Calculated properties

[r²SCAN] Be2NiZnAl2 (Pm), at 12 GPa: computed band gap = 0.00 eV
[HSE06@PBE] HfGeO4 (#65): computed band gap = 3.43 eV
[r²SCAN+D3(BJ)] Al2SiO5 (#63): computed band gap = 6.59 eV [observed: Al2SiO5 (Pnma): band gap 9.1 eV (single crystal, XPS valence edge plus core-level electron energy loss onset)]
[HSE] Cu2InGaO4 (#164): computed band gap = 1.89 eV
[HSEsol] WTaO4 (P-421m), on the lattice of WIrO4: computed band gap = 0.00 eV
[GGA-PBE] Ba3ZrTi2O9 (#38): computed band gap = 2.60 eV
[HSE] LuScO2I2 (#99): computed band gap = 3.01 eV
[rev-vdW-DF2] ordered HfS1.5Se0.5 (#156): computed band gap = 0.53 eV